Calculated properties

When Co1 Mn2 Sn1 [F-43m, No. 216] is calculated with PBEsol (remark: doubtful), the a is 5.917 angstrom. As measured, it has a = 6.059 Å (polycrystal, powder XRD).